compound, symmetry, method, a-axis length [angstrom], length of lattice vector c [angstrom], measured
Cs2W3O9(TeO3), "P6_3, no. 173", r²SCAN+rVV10, 7.319, 12.295, "a = 7.328, c = 12.408 Å (296 K, diffraction)"